Simulation summary

crystal, space group, system, method, calculated Eg [eV], observed
monoclinic LiFeBr₂I₂, "C2, monoclinic", biaxially strained by +1.5% in the (001) plane, HSE06, 2.65, -
orthorhombic SrPbO₃, "Imma, orthorhombic", -, HSEsol, 1.20, SrPbO3 (Pnma): band gap = 1.76 eV (optical)
TiMoWO9, P4mm, -, optB88-vdW+U, 0.00, -
HfTi3O8, Immm, +0.8% uniaxial strain along [100], HSE06, 3.55, -
tetragonal FeCu₁₂In₃, "P4/mmm, tetragonal", under uniaxial strain of +4.5% in the [100] direction, HSE06, 0.00, -
triclinic CoNiV₄Se₈, "P-1, triclinic", under 10 GPa pressure, MS-B86bl, 0.00, -
trigonal ordered SnPbSe₀.₅Te₁.₅, "P3m1, trigonal", -, r2SCAN+rVV10, 0.41, -
trigonal V₂C, "P-3m1, trigonal", -, HSE06, 0.00, "VC0.5 (alloy, orthorhombic, Pbcn): band gap = 0 eV (a metal, no gap)"